First-principles data

Calculations on SrCrGe3O9 [Cc] with PBE+U yield a length of lattice vector a of 11.66 Å, a b of 6.711 Å, a unit-cell parameter c of 10.26 Å and a ∠(a, c) of the conventional cell of 90.90 deg.

Calculations on CoCu3 [Cmmm] with EAM (force field) yield an atomic volume of 12.1 Å3/atom.

With rev-vdW-DF2, we obtain for AlIn2N3 [Cmcm] an atomic volume of 13.4 Å3/atom.

With SevenNet-l3i5 (machine-learned potential), we obtain for BaCaNb2O6 [P4/mmm] a C44 of 36.27 GPa, a Poisson's ratio (Hill) of 0.335, a speed of sound (longitudinal, polycrystalline) of 6.741 km/s, a polycrystalline shear wave velocity of 3.355 km/s and a Debye characteristic temperature from elastic data of 467.1 K.

Calculations on Sn2GeSiO8 [P2/m] (+4.5% biaxial strain in the (001) plane) with GW (G0W0 from PBEsol) yield a calculated band-gap energy of 2.48 eV.

Calculations on chalcopyrite CuInS2 with PET-MAD-S 1.6+D3(BJ) (machine-learned potential) yield an atomic volume of 20.9 Å3/atom. In the lab, it shows a volume of 21.22 Å³/atom (diffraction).

With DFT (r2SCAN), we obtain for ThPt2Si2 [I4/mmm] ((100) biaxial strain, ε = -1.2%) (remark: without LO-TO splitting) a top zone-centre optical mode of 431 1/cm.

Calculations on YSc2Ga2N5 [Imm2] (-0.8% uniaxial strain along [001]) with r²SCAN+D3(BJ) yield a hole effective mass (harmonic mean over directions) of 0.440 m₀, a strain energy of 0.780 meV/atom and a uniaxial tensile stress (negative in compression) of -2.814 GPa.

With DFT-PBEsol, we obtain for AuCrS2 [R-3m] an atomic volume of 18.3 Å3/atom. Measurements on AuCrS2 (R3m) find a volume of 18.78 Å³/atom (diffraction).

With SCAN, we obtain for Zn3InAlO6 [R3m] (7.5 GPa) (remark: doubtful: the gap is so narrow that the bands may be crossed or inverted) a calculated direct band gap of 0.083 eV.

With DFT-PBE, we obtain for MgZnSe2 [R3m] (+1.5% uniaxial strain parallel to [0001]) a strain energy of 1.309 meV/atom and a uniaxial tensile stress (negative in compression) of 1.121 GPa.

With DFT-PBEsol, we obtain for In2GaN3 [P3m1] a C44 of 51.95 GPa, a Poisson's ratio (Hill) of 0.316, an empirically estimated Vickers hardness of 9.253 GPa, a speed of sound (longitudinal, polycrystalline) of 5.832 km/s, a polycrystalline shear wave velocity of 3.026 km/s and a Debye characteristic temperature from elastic data of 417.2 K.

Calculations on BaAlSn [P-6m2] (with the lattice vectors of BaAlGe) with DFT (r2SCAN) yield an electronic density of states near the Fermi level (within about 0.2 eV) of 0.434 states/eV per atom, an average band velocity magnitude at EF of 5.296 10⁵ m/s, a G_VRH of 41.32 GPa, a modulus of elasticity (Hill average) of 104.4 GPa, a C11 of 159.6 GPa and a C12 of 75.56 GPa.

With DFT-PBEsol, we obtain for RbLiMgF4 [P4/mmm] a formation energy per atom of -3.01 eV per atom.

With DFT (r2SCAN), we obtain for ScSnGeSbSe5 [P3m1] ((0001) biaxial strain, ε = +2%) a calculated band-gap energy of 0.71 eV.

With DFT-PBEsol, we obtain for beta-Si3N4 ((10-10) biaxial strain, ε = -1%) an average electron effective mass of 0.50 m₀. As measured, Si3N4 (amorphous) has an electron mass of 0.5 m_e (film, approximate value).